Computed values

Calculations on KNaNb2O6 (R3) with r2SCAN+rVV10 yield a total magnetic moment per atom of 0.0 μB per atom.
With DFT (r2SCAN), we obtain for CsSbO2 (C2/c) an ε_∞ (r2SCAN) of 3.36.
Calculations on alpha-PbO2-type GeO2 with DFT (r2SCAN) yield a largest principal effective mass of holes of 12.69 m_0, a VB1–VB2 splitting at the VBM of 0.15 eV, a minimum energy separation to the next conduction band for states near the CBM of 3.84 eV and a closest approach in energy of the top valence band to the next lower band around the VBM of 0.02 eV.
Calculations on Ge2Cl (P-3m1) with r2SCAN+D4 yield a cell volume per atom of 26 Å^3/atom.
Calculations on ThBeBH (P3m1) with DFT (r2SCAN) yield a total magnetic moment per atom of 0.0 μB per atom.
With DFT (r2SCAN), we obtain for Rb2SbSiF9 (R3m) a cell volume per atom of 15 Å^3/atom.
With r2SCAN, averaged at 300 K, we obtain for Ag2YBiS4 (R-3m) an average hole effective mass of 0.676 m_0.
Calculations on In2GaAlP4 (I-42m) with DFT (r2SCAN) yield an ε_∞ (r2SCAN) of 8.94.
Measurements on AgAlO2 (P63/mmc) find a volume of 11.09 Å³/atom (diffraction). With DFT (r2SCAN), we obtain for AgAlO2 (I-42d) a cell volume per atom of 13 Å^3/atom.
With DFT (r2SCAN), we obtain for Y3InH4 (P4/mmm) a ρ(300 K) of 22 micro-ohm cm.
With DFT (r2SCAN), we obtain for CsNbMoO6 (Cc) a maximum thickness-mode coupling k_t² for longitudinal bulk acoustic waves of 35.8 %, a highest longitudinal piezoelectric charge constant of 65.7 pC/N, a maximum longitudinal piezoelectric constant e_33 of 3.72 C/m², a highest e31,f of a substrate-clamped film of 4.44 C/m², a maximum piezoelectric voltage constant g_33 of 114.5 mV m/N and a max. harvester FoM e31,f²/ε of 45.7 GPa.
Calculations on LiGaSn2 (Imma) with r2SCAN+rVV10 yield a ΔE_f of -0.2 eV/atom.